Calculated properties

PBEsol run on NiPd₂PtSi₄ in No. 6, +3.38% shear strain between [001] and [010] finished: density of states within about 0.4 eV of the Fermi level = 0.284 states/eV per atom, energy relative to the unstrained cell = 4.755 meV/atom, shear stress = 3.229 GPa
RPBE run on Ga2AlN3 in P3m1, at 16 GPa finished: calculated band gap = 2.99 eV; vs lab value: Ga2AlN3 (alloy, P63mc): band gap = 4.09 eV (film, photoluminescence peak)
PBE run on Co₃NiSi₈ in No. 65, +1.6% biaxial strain in the (010) plane finished: longest distance from Co to its first shell of neighbours = 2.339 Å, strain normal to the (010) plane = -1.838 %
LAK run on GeNi₃Si in No. 63 finished: density of states within about 0.2 eV of the Fermi level = 0.401 states/eV per atom
PET-OMAD-S (machine-learned potential) run on germanium nitride in No. 159, -1% biaxial strain in the (10-10) plane finished: volume = 12.3 Å³/atom
r²SCAN run on HfO₈SiSn₂ in No. 47, -1% biaxial strain in the (001) plane finished: lattice constant a = 3.053 Å, lattice constant b = 6.499 Å, lattice constant c = 6.666 Å, density = 7.181 g/cm³, mean distance to the nearest neighbour = 1.940 Å, shortest distance from Hf to its first shell of neighbours = 1.984 Å
PBE run on CrKSe₂ in No. 166, +0.5% biaxial strain in the (0001) plane finished: largest spin moment on one atom = 3.045 μB, energy relative to the unstrained cell = 0.317 meV/atom, mean in-plane stress, positive in tension = 0.475 GPa
MACE-MPA-0 (machine-learned potential) run on In₇P₃Sb₄ in No. 44, -0.5% uniaxial strain along [100] finished: volume = 31.7 Å³/atom
HSE06@PBE run on AlBN₂ in No. 164, at 1.5 GPa finished: calculated smallest direct gap = 3.320 eV
PBE run on chalcopyrite CuGaTe2 in I-42d, +0.8% biaxial strain in the (001) plane finished: lowest optical phonon at the zone centre (negative if imaginary) = 56.22 cm⁻¹
optB88-vdW run on AlAs₂In₂N in No. 156, at 4.5 GPa finished: calculated band gap = 0.00 eV
PBEsol run on Ge₂HfSi₂Ti in No. 5 finished: lattice constant a = 4.994 Å, lattice constant b = 8.526 Å, lattice constant c = 5.058 Å, density = 7.583 g/cm³, mean distance to the nearest neighbour = 2.617 Å, β of the conventional cell = 119.5 °
PBEsol run on Pt2Ir2GeSi3 in Pm finished: mean distance from the Ir site to its 10 nearest neighbours = 2.660 Å
PET-OMat-S (machine-learned potential) run on Bi₃Ni₂ in No. 164 finished: lowest optical phonon at the zone centre (negative if imaginary) = 55.65 cm⁻¹
PET-OMAD-S (machine-learned potential) run on N₈Nb₂Ti₃W₃ in No. 156, +1% biaxial strain in the (0001) plane finished: volume = 10.1 Å³/atom
AM05 run on B2 MgPd (remark: doubtful) finished: mean Fermi velocity = 6.483 10⁵ m/s
MACE-MPA-0 (machine-learned potential) run on Ba₃N in No. 193 finished: volume = 46.2 Å³/atom
PBE run on Pb₅STe₄ in No. 139 finished: formation energy = -0.41 eV/atom
GFN1-xTB (tight binding) run on W3MoSe8 in Imm2, -1.5% biaxial strain in the (010) plane finished: hole mass (harmonic mean over directions) = 1.171 m_e
PBE run on Ba3TaSn2O9 in P4/mmm finished: volume = 15.0 Å³/atom
MS2 run on CdO₂Pb, free-standing 2D crystal, +2% biaxial strain in its plane (remark: doubtful) finished: electron affinity = 2.38 eV
PBE run on CdS₂Se₂Zn₃ in No. 35, +2.4% biaxial strain in the (100) plane finished: volume = 23.9 Å³/atom
LDA run on CdPbTe₂ in No. 123, at 1.5 GPa finished: density of states within about 0.2 eV of the Fermi level = 0.247 states/eV per atom, mean Fermi velocity = 5.087 10⁵ m/s
GW (G0W0 from PBE) run on AlGaIn₂N₄ in No. 156, +1.6% uniaxial strain along [11-20] finished: calculated smallest direct gap = 1.306 eV